First-principles data

crystal  space group  case  theory  remark  result  observed
Y2Ge  P31m  neutral Ge vacancy (site 1 of 2), 27-atom cell  HSE06  -  electronic DOS in a window of about ±0.4 eV centered on the Fermi energy 0.927 states/eV per atom  -
YB6  Pm-3m  sodium replacing yttrium, on 1 of 8 sublattice sites  HSE06  -  electronic DOS in a window of about ±0.4 eV centered on the Fermi energy 0.096 states/eV per atom  -
WPd2Ag  P4/mmm  -  r2SCAN+SOC  -  electronic DOS in a window of about ±0.4 eV centered on the Fermi energy 0.520 states/eV per atom  -
Sc2Co7NiAl2  Pm  long dopant–dopant distance  r²SCAN  -  electronic DOS in a window of about ±0.4 eV centered on the Fermi energy 0.809 states/eV per atom; spin polarization P close to the Fermi level -39.50 %; net spin magnetisation per cell 20.74 Bohr magnetons; maximum spin magnetic moment on a single atom 1.723 Bohr magnetons; binding energy Eb of the defect pair (negative for attraction) -0.046 eV  -
NbPtSi  Pnma  -  PBEsol  -  electronic DOS in a window of about ±0.4 eV centered on the Fermi energy 0.581 states/eV per atom  -
spinel Yb2FeS4  -  neutral missing iron atom, supercell of 28 atoms  SOGGA11  4f moments left out  electronic DOS in a window of about ±0.4 eV centered on the Fermi energy 0.362 states/eV per atom; spin polarization P close to the Fermi level -81.55 %; net spin magnetisation per cell 14 Bohr magnetons; maximum spin magnetic moment on a single atom 3.456 Bohr magnetons  -
Ca4Ag3Ge  R-3m  -  HSE06  -  electronic DOS in a window of about ±0.4 eV centered on the Fermi energy 0.370 states/eV per atom  -
RhCo8S8  I4/mmm  -  OFR2  -  electronic DOS in a window of about ±0.4 eV centered on the Fermi energy 0.460 states/eV per atom  -
ScNiSi3  Cmmm  neutral missing silicon atom (site 3 of 3), supercell of 50 atoms  GAM  -  electronic DOS in a window of about ±0.4 eV centered on the Fermi energy 0.299 states/eV per atom  -
Ba2PtPdGa6  R-3m  neutral missing platinum atom, supercell of 40 atoms  r²SCAN  -  electronic DOS in a window of about ±0.4 eV centered on the Fermi energy 0.330 states/eV per atom  -
Ti2Ni2Cu2InAl  P-4m2  W substituting for Ti (14-fold site), 1 in 8  HSE06  -  electronic DOS in a window of about ±0.4 eV centered on the Fermi energy 0.265 states/eV per atom  -
Y2AgNi3Ge4  C222  zinc replacing germanium (site 2 of 3), on 1 of 12 sublattice sites  HSEsol  -  electronic DOS in a window of about ±0.4 eV centered on the Fermi energy 0.358 states/eV per atom  -
TiW6  R-3m  -  r²SCAN  -  electronic DOS in a window of about ±0.4 eV centered on the Fermi energy 0.448 states/eV per atom  -
Mn2Ge  Fmmm  -  optPBE-vdW  -  electronic DOS in a window of about ±0.4 eV centered on the Fermi energy 1.043 states/eV per atom; spin polarization P close to the Fermi level -7.14 %; maximum spin magnetic moment on a single atom 3.093 Bohr magnetons  -
Ba2Pt5Si  I4mm  Pb substituting for Si, 1 in 4  rev-vdW-DF2  -  electronic DOS in a window of about ±0.4 eV centered on the Fermi energy 0.394 states/eV per atom  -
Ti2CGe  R-3m  neutral carbon interstitial, supercell of 28 atoms  MS2  -  electronic DOS in a window of about ±0.4 eV centered on the Fermi energy 0.495 states/eV per atom  -
Pt5Ag3  Cmmm  -  r²SCAN  -  electronic DOS in a window of about ±0.4 eV centered on the Fermi energy 0.760 states/eV per atom  -
TiSn2S2TeSe3  Cm  -  r2SCAN+D3(BJ)  -  electronic DOS in a window of about ±0.4 eV centered on the Fermi energy 0.200 states/eV per atom  -
Sc3ZrSn2  P-4m2  -  LDA  -  electronic DOS in a window of about ±0.4 eV centered on the Fermi energy 0.915 states/eV per atom  -
Zr2Ti3CrN6  Amm2  neutral Ti vacancy (site 3 of 3), 24-atom cell  PBEsol  -  electronic DOS in a window of about ±0.4 eV centered on the Fermi energy 0.345 states/eV per atom; spin polarization P close to the Fermi level 5.82 %; net spin magnetisation per cell 4.58 Bohr magnetons; maximum spin magnetic moment on a single atom 2.042 Bohr magnetons  -
YNi3Zn2  Cmmm  neutral Y interstitial, 36-atom cell  HSE06  -  electronic DOS in a window of about ±0.4 eV centered on the Fermi energy 0.444 states/eV per atom  -
Pt3Ni  Pmmm  copper replacing nickel, on 1 of 8 sublattice sites  PBEsol  -  electronic DOS in a window of about ±0.4 eV centered on the Fermi energy 1.546 states/eV per atom; spin polarization P close to the Fermi level -14.35 %; net spin magnetisation per cell 6.857 Bohr magnetons; maximum spin magnetic moment on a single atom 0.554 Bohr magnetons  -
Nb  Im-3m  Al substituting for Nb, 1 in 32  r2SCAN+SOC  -  electronic DOS in a window of about ±0.4 eV centered on the Fermi energy 1.282 states/eV per atom  -
SrVO2H  P4/mmm  -  HSE06  -  electronic DOS in a window of about ±0.4 eV centered on the Fermi energy 0.006 states/eV per atom; maximum spin magnetic moment on a single atom 1.489 Bohr magnetons  ordered moment = 1.56 μB (for V)